the learned potential PET-MAD, at its own relaxed structure and not DFT's predicts that C2 Lu2 Te1 (C2/m, #12) has a volume in a learned potential, at its own relaxed structure of 18.22 Å³ per atom, a formation energy in a learned potential, at its own relaxed structures of -0.845 eV per atom and an energy above rivals in a learned potential, at its own relaxed structures of 40 meV per atom.
the learned potential PET-MAD, at its own relaxed structure and not DFT's gives Ca1 H8 Re1 (I$\bar{4}$, #82) a volume in a learned potential, at its own relaxed structure of 9.59 Å³ per atom, a formation energy in a learned potential, at its own relaxed structures of -0.119 eV per atom and an energy above rivals in a learned potential, at its own relaxed structures of 160 meV per atom.
the learned potential PET-MAD, at its own relaxed structure and not DFT's predicts that Be1 Ru1 Th1 (P$\bar{6}$2m, #189) has a volume in a learned potential, at its own relaxed structure of 18.12 Å³ per atom, a formation energy in a learned potential, at its own relaxed structures of -0.298 eV per atom and an energy above rivals in a learned potential, at its own relaxed structures of 153 meV per atom.
the learned potential PET-OMATPES, at its own relaxed structure and not DFT's gives B1 Be3 Cr2 (P6$_3$/mmc, #194) a volume in a learned potential, at its own relaxed structure of 8.18 Å³ per atom, a formation energy in a learned potential, at its own relaxed structures of -0.303 eV per atom and an energy above rivals in a learned potential, at its own relaxed structures of 26 meV per atom.
the learned potential PET-MAD, at its own relaxed structure and not DFT's gives Au1 Cd1 La6 (P4/mmm, #123) a volume in a learned potential, at its own relaxed structure of 31.74 Å³ per atom, a formation energy in a learned potential, at its own relaxed structures of -0.275 eV per atom and an energy above rivals in a learned potential, at its own relaxed structures of 76 meV per atom.
the learned potential PET-MAD, at its own relaxed structure and not DFT's predicts that I1 Pb1 Sr1 (P4/nmm, #129) has a volume in a learned potential, at its own relaxed structure of 35.81 Å³ per atom, a formation energy in a learned potential, at its own relaxed structures of -1.202 eV per atom and an energy above rivals in a learned potential, at its own relaxed structures of 54 meV per atom.
the learned potential PET-MAD, at its own relaxed structure and not DFT's gives Ac1 At1 (Fm$\bar{3}$m, #225) a volume in a learned potential, at its own relaxed structure of 42.84 Å³ per atom and a formation energy in a learned potential, at its own relaxed structures of -0.628 eV per atom.
the learned potential PET-MAD, at its own relaxed structure and not DFT's gives Al1 Li1 S4 (I$\bar{4}$2d, #122) a volume in a learned potential, at its own relaxed structure of 20.68 Å³ per atom, a formation energy in a learned potential, at its own relaxed structures of -0.780 eV per atom and an energy above rivals in a learned potential, at its own relaxed structures of 201 meV per atom.
the learned potential PET-MAD, at its own relaxed structure and not DFT's predicts that NaCu4Sb (Cmcm) has a volume in a learned potential, at its own relaxed structure of 16.80 Å³ per atom, a formation energy in a learned potential, at its own relaxed structures of -0.093 eV per atom and an energy above rivals in a learned potential, at its own relaxed structures of 54 meV per atom.
the learned potential PET-MAD, at its own relaxed structure and not DFT's predicts that Bi1 O2 Rb1 (R$\bar{3}$m, #166) has a volume in a learned potential, at its own relaxed structure of 18.54 Å³ per atom, a formation energy in a learned potential, at its own relaxed structures of -1.352 eV per atom and an energy above rivals in a learned potential, at its own relaxed structures of 119 meV per atom.
the learned potential PET-MAD, at its own relaxed structure and not DFT's predicts that NaAg2Ca3O6 (Cm) has a volume in a learned potential, at its own relaxed structure of 13.44 Å³ per atom, a formation energy in a learned potential, at its own relaxed structures of -1.880 eV per atom and an energy above rivals in a learned potential, at its own relaxed structures of 48 meV per atom.
the learned potential PET-MAD, at its own relaxed structure and not DFT's gives In2 Te3 Tl2 (R$\bar{3}$m, #166) a volume in a learned potential, at its own relaxed structure of 37.26 Å³ per atom, a formation energy in a learned potential, at its own relaxed structures of -0.421 eV per atom and an energy above rivals in a learned potential, at its own relaxed structures of 28 meV per atom.
the learned potential PET-MAD, at its own relaxed structure and not DFT's predicts that I2 P1 Zr2 (P$\bar{3}$m1, #164) has a volume in a learned potential, at its own relaxed structure of 27.07 Å³ per atom, a formation energy in a learned potential, at its own relaxed structures of -1.371 eV per atom and an energy above rivals in a learned potential, at its own relaxed structures of -68 meV per atom.
the learned potential PET-MAD, at its own relaxed structure and not DFT's gives Cd3 Hg5 Se4 (P3m1, #156) a volume in a learned potential, at its own relaxed structure of 28.09 Å³ per atom, a formation energy in a learned potential, at its own relaxed structures of -0.382 eV per atom and an energy above rivals in a learned potential, at its own relaxed structures of 44 meV per atom.
the learned potential PET-MAD, at its own relaxed structure and not DFT's predicts that Bi1 Pt1 Zr1 (F$\bar{4}$3m, #216) has a volume in a learned potential, at its own relaxed structure of 23.27 Å³ per atom, a formation energy in a learned potential, at its own relaxed structures of -0.764 eV per atom and an energy above rivals in a learned potential, at its own relaxed structures of 43 meV per atom.
the learned potential PET-OMATPES, at its own relaxed structure and not DFT's predicts that Th3CoAl3Si2 (P-62m) has a volume in a learned potential, at its own relaxed structure of 20.80 Å³ per atom, a formation energy in a learned potential, at its own relaxed structures of -0.591 eV per atom and an energy above rivals in a learned potential, at its own relaxed structures of 45 meV per atom.
the learned potential PET-MAD, at its own relaxed structure and not DFT's predicts that YIrP (I41md) has a volume in a learned potential, at its own relaxed structure of 18.89 Å³ per atom, a formation energy in a learned potential, at its own relaxed structures of -1.356 eV per atom and an energy above rivals in a learned potential, at its own relaxed structures of -1 meV per atom.
In experiments on IrAl (Pm-3m), the formation enthalpy is -185.5 kJ/mol (powder, direct synthesis calorimetry). the learned potential PET-MAD, at its own relaxed structure and not DFT's predicts that IrAl (P213) has a volume in a learned potential, at its own relaxed structure of 14.12 Å³ per atom, a formation energy in a learned potential, at its own relaxed structures of -0.822 eV per atom and an energy above rivals in a learned potential, at its own relaxed structures of 223 meV per atom.
the learned potential PET-MAD, at its own relaxed structure and not DFT's gives Ac3 Ir2 Ru1 Sn3 (P$\bar{6}$2m, #189) a volume in a learned potential, at its own relaxed structure of 24.47 Å³ per atom, a formation energy in a learned potential, at its own relaxed structures of -0.629 eV per atom and an energy above rivals in a learned potential, at its own relaxed structures of 27 meV per atom.
the learned potential PET-MAD, at its own relaxed structure and not DFT's predicts that As2 K1 Pd2 (P4/mmm, #123) has a volume in a learned potential, at its own relaxed structure of 22.48 Å³ per atom, a formation energy in a learned potential, at its own relaxed structures of -0.475 eV per atom and an energy above rivals in a learned potential, at its own relaxed structures of 70 meV per atom.
the learned potential PET-OMATPES, at its own relaxed structure and not DFT's gives Ba2 Ni1 Te4 (Immm, #71) a volume in a learned potential, at its own relaxed structure of 37.14 Å³ per atom, a formation energy in a learned potential, at its own relaxed structures of -1.227 eV per atom and an energy above rivals in a learned potential, at its own relaxed structures of 125 meV per atom.
the learned potential PET-MAD, at its own relaxed structure and not DFT's gives Ag3 O1 Ti2 (P$\bar{3}$m1, #164) a volume in a learned potential, at its own relaxed structure of 14.94 Å³ per atom, a formation energy in a learned potential, at its own relaxed structures of -0.883 eV per atom and an energy above rivals in a learned potential, at its own relaxed structures of 111 meV per atom.
the learned potential PET-MAD, at its own relaxed structure and not DFT's predicts that Sr2Ga2P (R-3m) has a volume in a learned potential, at its own relaxed structure of 27.35 Å³ per atom, a formation energy in a learned potential, at its own relaxed structures of -0.817 eV per atom and an energy above rivals in a learned potential, at its own relaxed structures of 87 meV per atom.
the learned potential PET-OMATPES, at its own relaxed structure and not DFT's predicts that B1 Ni1 Ti1 (Cmcm, #63) has a volume in a learned potential, at its own relaxed structure of 10.41 Å³ per atom, a formation energy in a learned potential, at its own relaxed structures of -0.709 eV per atom and an energy above rivals in a learned potential, at its own relaxed structures of 69 meV per atom.